DFT (PBEsol) predicts that AuPt₄ [C2/m, monoclinic] has a volume per atom of 15.4 Å^3/atom.

r2SCAN-L gives Sc₄S [R3̄m, rhombohedral] an average DOS within approximately ±0.2 eV of the Fermi level of 1.331 states/eV per atom.

r2SCAN meta-GGA gives neutral antisite Rh on the Al sublattice (14-fold site) in Al₈Cu₂Ni₃Rh₃ [P4/mmm, tetragonal] (32-site supercell) an average DOS within approximately ±0.4 eV of the Fermi level of 0.415 states/eV per atom.

mBEEF gives a Mo dopant on a Zr site (next to 2 In and 10 Zr) in InZr₅ [P6̄2m, hexagonal] (1 in every 30 substituted) (remark: doubtful: it includes the strain energy of another functional's geometry) an energy of substitution of 0.92 eV.

DFT (PBEsol) gives Al₂InP₂As [Cm, monoclinic] a hole effective mass mh* harmonically averaged over directions of 0.266 m_e, an isotropic shear modulus μ (Hill approximation) of 38.82 GPa, a VRH Young's modulus of 99.38 GPa, a ν (Hill average) of 0.280 and a hardness (Vickers, empirical estimate) of 5.862 GPa.

HSE06 hybrid DFT gives a Cu dopant on a Cd site in GaCd₂AgS₄ [Pmn2₁, orthorhombic] (1 in every 8 substituted) a calculated largest Eg near the Fermi energy of 1.327 eV, a calculated gap between the highest occupied and lowest unoccupied levels of 0.717 eV, a net spin magnetization integrated over the cell of 1 μ_B and a largest local magnetic moment (spin contribution) of 0.515 μ_B. When undoped GaCd2AgS4 (Pmn21) is measured, the band gap is 2.28 eV (single crystal, 297 K, optical absorption edge).

DFT (PBEsol) predicts that Ti4Ni2P3 [Amm2] has a Debye temperature from elastic wave velocities of 619.4 K.

PET-OMat-S+D3(BJ) (machine-learned potential) gives a neutral vacant Sb site in HSbS₂ [P1̄, triclinic] (supercell size: 32 atoms, reference: pure elements) a formation enthalpy of 2.69 eV.